Computed values

compound, space group, case, experiment, functional, remark, result
In4GaAlN6, P3, -, -, SevenNet-l3i5+D3(BJ) (machine-learned potential), -, average volume per atom 14.0 Å³/atom
Zr2Te, Cmcm, +3% biaxial (010) strain at constant perpendicular cell length, -, HSE06 hybrid DFT, -, computed band gap 0.00 eV
PdAu, R-3m, -, -, r2SCAN meta-GGA, "doubtful: the k-mesh, or the interpolation on it, may be too coarse", density of states within about 0.4 eV of the Fermi energy 0.800 states/eV per atom
V2TiZr2N5, R3m, -, -, MACE-MPA-0 (machine-learned potential), -, single-crystal elastic constant C44 121.2 GPa; VRH Poisson's ratio 0.299; longitudinal sound velocity vl (polycrystalline) 7.564 km/s; polycrystalline transverse sound velocity 4.050 km/s; Debye temperature from elastic wave velocities 620.1 K
Pu2Ni, P-62m, -, -, rVV10, not the ground state, net magnetization 3.69 μB/atom
C10H10F6IN2P, C2/m, (100) plane strained biaxially by -1%, -, CAM-B3LYP, -, computed lowest direct bandgap 7.788 eV
Ba2SnIn, Cm, uniaxially strained by -3% along [100], -, DFT-LDA, -, density of states within about 0.2 eV of the Fermi energy 0.709 states/eV per atom; mean Fermi velocity ⟨vF⟩ 3.478 10⁵ m/s
Ag2GaAsSe4, I-4, -, -, AM05, -, optical absorption threshold at 10 per micron 1.272 eV; optical reflectance for 589 nm light 40.89 %; refractive index at a wavelength of 589 nm 3.493; absorption index k at 589 nm 1.857; refractive index at a wavelength of 193 nm 1.735; absorption index k at 193 nm 1.970
VZnGa, P63/mmc, pressurized to 1.5 GPa, -, PBEsol+SOC, -, net magnetization 0.34 μB/atom
BaFeS2O8, P-3m1, uniaxially strained by +0.75% along [0001], -, r2SCAN meta-GGA, -, average volume per atom 14.5 Å³/atom
CrNiSn, F-43m, -, -, DFT-LDA, not the ground state, maximum site-projected spin moment 1.983 Bohr magnetons
HfCrRuAl, F-43m, parallel magnetic moments, -, DFT-LDA, -, net magnetization 0.73 μB/atom
body-centered tetragonal In, -, -, volume = 26.02 Å³/atom (diffraction), DFT (PBEsol), -, average volume per atom 25.5 Å³/atom
C2ClNO, P-1, -, -, GW (G0W0 from r2SCAN), -, computed lowest direct bandgap 6.851 eV
OsFeNi4, Pmmm, -, -, r2SCAN meta-GGA, -, net magnetization 0.77 μB/atom
Rb2NbCl6, Fm-3m, using the Rb2NbBr6 cell parameters, -, r2SCAN meta-GGA, -, bulk modulus B 4 GPa
Pd2NiSn, P4/mmm, -, -, PBEsol+DMFT, -, maximum dynamically screened moment of a d shell in the paramagnetic state 0.189 Bohr magnetons; maximum instantaneous local moment of a d shell 0.990 Bohr magnetons; quasiparticle mass enhancement 1.789
YSc4AlN6, P2/m, -, -, r2SCAN meta-GGA, -, theoretical density 4.547 g/cm^3; nearest-neighbor distance averaged over all atoms 2.220 angstrom; unit-cell edge length a 5.543 angstrom; cell length b 3.194 angstrom; unit-cell parameter c 7.833 angstrom; conventional unit-cell parameter β 90.28 °
ScInTe3, Cmc21, "uniaxially strained by -4.5% along [100], zero transverse strain", -, r2SCAN+D3(BJ), -, E(ε) − E(0) 14.52 meV per atom; σ_uniaxial (tensile > 0) -3.223 GPa
InBiS2, R-3m, +0.8% biaxial strain in the (0001) plane, -, r2SCAN meta-GGA, -, unit-cell edge length a 3.783 angstrom; unit-cell parameter c 25.29 angstrom; theoretical density 6.166 g/cm^3; nearest-neighbor distance averaged over all atoms 2.656 angstrom; shortest bond length from Bi to its first coordination sphere 2.771 angstrom; longest Bi–X distance (X = first-shell neighbor) 2.771 angstrom
Ga7AlSe5S3, P3m1, "+6.75% shear, axes [1-100] and [11-20]", -, DFT-LDA, -, computed lowest direct bandgap 1.093 eV
layered perovskite Sr2MoO4, I4/mmm, uniaxially strained by +2% along [001], -, r2SCAN meta-GGA, -, average transverse strain -0.397 %
YLuAu4O8, I-4, -, -, r2SCAN meta-GGA, -, average volume per atom 12.7 Å³/atom
HgMg2S2Te, P3m1, -, -, HSE06 hybrid DFT, -, formation enthalpy -0.96 eV atom⁻¹